Within Hartree-Fock, Pb5Se4Te (space group R3m) is found to have a calculated band gap of 6.24 eV.
Within r²SCAN, Co₃Si (space group P6₃/mmc) (+2% isotropic strain within the (101̄0) plane) is found to have a cell length c of 3.987 Å, a crystal density of 8.182 g cm⁻³, a mean distance to the closest neighbouring atom of 2.428 Å, a minimum first-shell coordination distance d_min of Co of 2.427 Å, a d_max from Co to its first coordination shell of 2.496 Å and an out-of-plane strain normal to (101̄0) of -1.333 %. Experiment gives unstrained Co3Si (P63/mmc) a = 4.98, c = 4.07 Å (powder).
wurtzite beryllia (space group P6₃mc) (+0.75% isotropic strain within the (112̄0) plane) was studied in PBEsol on HSE06 bands + spin-orbit coupling, where its electron mobility averaged over all directions at 300 K equals 469.8 cm2/V·s, its μn (∥ strain plane, avg., 300 K) equals 477.8 cm2/V·s and its electron mobility μ⊥ (perpendicular to the strained plane, T = 300 K) equals 453.8 cm2/V·s.
NaKSe (space group P4/nmm) was studied in DD-r2SCANH, where its calculated lowest direct bandgap equals 3.404 eV.
Within PET-OMAD-S+D3(BJ) (machine-learned potential), Hg₃Cd₂S₂Te₃ (space group R3m) is found to have a formation energy per atom of -0.22 eV/atom.
LuHTeSe (space group Pm) (same cell size and shape as YHTeSe) was studied in r²SCAN, where its calculated band gap equals 1.43 eV.
Within r²SCAN, TiIrRhPt (space group Pmmm) is found to have a lattice parameter a of 3.809 Å, a b of 3.863 Å, a cell length c of 3.901 Å, a crystal density of 15.56 g cm⁻³, a mean distance to the closest neighbouring atom of 2.713 Å and a minimum first-shell coordination distance d_min of Pt of 2.713 Å.
AgGeSiP₃ (space group P1) was studied in r²SCAN, where its electronic density of states near the Fermi level (within about 0.4 eV) equals 0.101 states/eV per atom.